Simulation summary

## Li4Sr3Ge2N6 (space group C2/m)
DFT-r2SCAN results
volume: 12.9 Å3/atom
expt.: volume 12.94 Å³/atom (diffraction)

## Ti3Rh4Au (space group R-3m)
DFT-r2SCAN results
volume: 14.8 Å3/atom